With revPBE, we obtain for the bismuth cadmium sulfide Bi2CdS4 [#12] a unit-cell parameter a of 13.527 angstrom, a cell length b of 4.071 angstrom, a cell length c of 15.503 angstrom and an interaxial angle β of 115.87 deg. As measured, Bi2CdS4 (C2/m) has a = 13.12, b = 3.986, c = 14.623 Å (single crystal, 296.2 K, single-crystal X-ray diffraction, on the paper's own axes).
With rev-vdW-DF2, we obtain for B2 HfRu [#221] a unit-cell parameter a of 3.224 angstrom. Measurements on it find a = 3.225 Å (diffraction).
Calculations on D03 Fe3Ga [#225] with optB88-vdW yield a total magnetic moment per atom of 1.51 μB/atom.
With rVV10, we obtain for L21 Ni2VGa a V/N of 12.4 Å^3/atom. In the lab, it shows a volume of 12.23 Å³/atom (diffraction).
Calculations on galena (PbS) [Fm-3m] (on the r2SCAN+rVV10 structure) with RPA yield a formation energy of -0.64 eV/atom. When it is measured, the formation enthalpy is -100 kJ/mol (298 K).
With optB88-vdW, we obtain for tetragonal TlS [#140] a formation energy of -0.27 eV/atom. As measured, TlS (I4/mcm) has a formation enthalpy of -52.72 kJ/mol (298 K).
With HSE06+D3, we obtain for RbAuCl4 [C2/c] a formation energy of -1.08 eV/atom. Measurements on it find a formation enthalpy of -614 kJ/mol (isoperibol solution calorimetry).
With r2SCANh, we obtain for EuBiW2O9 [Pnma] a calculated lowest direct bandgap of 1.77 eV.